With PET-OMat-S (machine-learned potential), we obtain for VZn₃Zr₂ in R3̄m, No. 166 a V/N of 17.0 Å³ per atom. Calculations on a two-dimensional structure of S₂Se₂SnV in Pm, No. 6 (2 monolayers) with PBE+D3(BJ) (remark: doubtful) yield a workfunction of 5.57 eV. Calculations on Hf₂NbO₁₆TaTi₄ in Imm2, No. 44 with MACE-MPA-0 (machine-learned potential) yield a v_t (polycrystal) of 3.584 km s⁻¹ and a Debye temperature (elastic) of 525.8 K. Calculations on the Ni(3 1 1) surface (9.5 Å thick) with ADP (force field) yield a specific surface energy of 2.34 J m⁻². In the lab, Ni (Fm-3m) shows a mean surface energy of 1.9 J/m² (at high temperature, weighted wire creep). Calculations on polar corundum FeGaO₃ with DFT (PBEsol) (remark: not the ground state) yield a largest single-site spin moment (m_max) of 3.999 μB. In the lab, FeGaO3 (Pna21) shows an ordered moment of 4.5 μB (for Fe, Fe2 site). With r2SCAN meta-GGA, we obtain for the B2 AgLi(1 1 0) surface (6.7 Å thick) (remark: doubtful: it includes the strain energy of another functional's geometry) a specific surface energy of 0.71 J m⁻². Calculations on a sheet of PtS2 in P-3m1 (4 layers) with rSCAN yield a conduction band minimum below the vacuum level of 5.08 eV. Calculations on a two-dimensional structure of CdI2-type HfS₂ (5 monolayers) with DFT-LDA yield a calculated minimum direct band gap of 1.686 eV. With AM05, we obtain for the (11-20) surface of MgZnO2 in R3m (6.4 Å film) an ionisation energy of 5.33 eV. With DFT (PBEsol), we obtain for the Heusler GeMnNi₂(1 1 0) surface in Fm3̄m, No. 225 (4.0 Å thick) a net magnetization of 1.18 μB per atom. With DFT (PBEsol), we obtain for a neutral Ga vacancy in InGaAl2N4 in Pmm2 (32-atom cell) (remark: doubtful) a calculated gap between the highest occupied and lowest unoccupied levels of 0.263 eV. Calculations on the α-quartz GeO₂(0001) surface (5.7 Å thick) with r2SCAN meta-GGA (remark: doubtful: it includes the strain energy of another functional's geometry) yield a specific surface energy of 1.94 J m⁻². Calculations on neutral niobium on the tungsten site (NbW) in NbS₂Se₂W in P3m1, No. 156 (supercell of 24 atoms) with PBE+D3(BJ) (remark: doubtful) yield a N(E) within ~0.4 eV of E_F of 0.514 states/eV per atom. With DFT (PBEsol), we obtain for neutral carbon at an interstitial site (Cᵢ) in cubic Laves phase Rh₂Sr (supercell of 24 atoms) a N(E) within ~0.4 eV of E_F of 1.031 states/eV per atom. With DFT (PBE), we obtain for a neutral carbon self-interstitial (Cᵢ) in C₂SiTa in P6₃mc, No. 186 (32 atoms per supercell, pure elements as reference) a defect formation energy of 2.27 eV. Calculations on the CdPbSSe(112̄0) surface in P3m1, No. 156 (4.1 Å thick) with PET-MAD-S 1.6 (machine-learned potential) yield a specific surface energy of 0.31 J m⁻². Calculations on ruthenium incorporated on the iron sublattice (RuFe) (site 2 of 3) in Co₂Fe₆Ni₃Pt in Amm2, No. 38 (doped with 8.33% ruthenium) with DFT-LDA yield a N(E) within ~0.4 eV of E_F of 1.210 states/eV per atom, a degree of spin polarisation around E_F of -4.39 %, a M_tot per cell of 35.76 μB and a largest single-site spin moment (m_max) of 2.539 μB. With PBE0, we obtain for As substituting for P in Pd3P2S8 in P-3m1 (1 in 4) a calculated largest eigenvalue gap in the neighborhood of the Fermi level of 2.954 eV and a calculated gap between the highest occupied and lowest unoccupied levels of 2.954 eV. Experiment gives undoped Pd3P2S8 (P-3m1) a band gap of 2.12 eV. With revPBE, we obtain for the θ-NTa(112̄0) surface (10.2 Å thick) (remark: doubtful: it includes the strain energy of another functional's geometry) a specific surface energy of 2.93 J m⁻². Calculations on ordered Ta₀.₅Nb₀.₅P in Pc, No. 7 with PET-OMat-S (machine-learned potential) yield a minimum optical phonon frequency ω_min at the Γ point (imaginary modes negative) of 127.2 cm-1. With r2SCAN+D4, we obtain for P₂S₃ in C2/m, No. 12 a V/N of 20.4 Å³ per atom. Calculations on Si2GeSn in P3m1 with AM05 (remark: doubtful: it includes the strain energy of another functional's geometry) yield a ΔH_f of 0.13 eV atom⁻¹. Calculations on the Fe₂Si(0 0 1) surface in I4/mmm, No. 139 (17.6 Å thick) with r2SCAN meta-GGA (remark: doubtful) yield a workfunction of 4.52 eV. With SevenNet-0 (machine-learned potential), we obtain for nitrogen incorporated on the oxygen sublattice (NO) (site 1 of 2) in BaO₃Zr in I4/mcm, No. 140 (site fraction 1/18) a substitution energy of 5.13 eV. Calculations on a two-dimensional structure of FeSe in P4/nmm, No. 129 (layer number N = 1) with rev-vdW-DF2 (remark: doubtful) yield a calculated band gap of 0.00 eV. With DFT (PBEsol), we obtain for the (110) surface of InAlSb2 in I-42d (9.0 Å film) an average nearest-neighbour interatomic distance of 2.702 angstrom, a geometric slab thickness excluding atomic radii of 7.477 angstrom and a closest atom–atom distance of 2.648 angstrom. With HSE06@PBE, we obtain for YBiO4 in I41/amd (remark: doubtful) a calculated largest eigenvalue gap in the neighborhood of the Fermi level of 2.532 eV. With DFT (PBE), we obtain for the (11-20) surface of delta-WN in P-6m2 (5.7 Å film) a workfunction of 4.50 eV. Experiment gives WN (phase not stated) a work function of 5 eV (capacitor top electrode material). Calculations on ordered Sc₀.₆In₀.₄N in Immm, No. 71 with DFT (PBEsol) yield a bulk modulus of 199 GPa. Calculations on the CdGe₂Li₂Sn(112̄0) surface in R3m, No. 160 (8.9 Å thick) with DFT (PBEsol) yield a specific surface energy of 0.58 J m⁻². With rev-vdW-DF2, we obtain for a two-dimensional structure of GaSe in C2/m, No. 12 (layer number N = 1) a m_h* (harmonic average over directions) of 0.933 m₀. With r2SCAN meta-GGA, we obtain for the orthorhombic CaH₂(0 1 0) surface (7.1 Å thick) an ionisation energy of 4.78 eV.